PBEsol+D3 predicts that Cd2Zn2SiGeS8 (C2/m) has an atomic volume of 19.1 A^3/atom.
HSE06@PBE predicts that a sheet of BiSbSeTe2 (R3m) (layer count 2) has a theoretical lowest direct bandgap of 0.730 eV.
DFT (PBEsol) gives Cu6In3ScGa2O12 (P-31m) a ρ_calc of 6.058 g/cc, a ⟨dNN⟩ of 1.900 Å, a cell length a of 5.506 Å, a c-axis lattice parameter of 11.51 Å, an average distance from Ga to its 6 nearest neighbors of 2.040 Å and an average distance from Sc to its 6 nearest neighbors of 2.147 Å.
r2SCAN meta-GGA gives the (1 0 0) TaNbSe8 surface (P422) (17.7 Å thin film) a workfunction of 5.49 eV.
DFT (PBEsol) predicts that zinc blende gallium monophosphide (F-43m) has an atomic volume of 20.6 A^3/atom. Experiment gives it a volume of 20.24 Å³/atom (diffraction).
rev-vdW-DF2 gives the (1 0 0) InAl2P3 surface (Cmc21) (12.0 Å thin film) an ionization potential of 5.82 eV.
MS2 predicts that VFe2Sn (Fm-3m) (remark: not the ground state) has a density of states N(E) averaged over approximately EF ± 0.4 eV of 0.698 states/eV per atom, a DOS spin polarization near EF of 66.69 % and a largest local spin magnetic moment μ_spin of 0.693 μ_B.
DFT-LDA gives a sheet of AlGaSe2 (remark: doubtful: it includes the strain energy of another functional's geometry) an E_mix (reference: GaSe and AlSe sheets of the same type) of -14.71 meV per atom.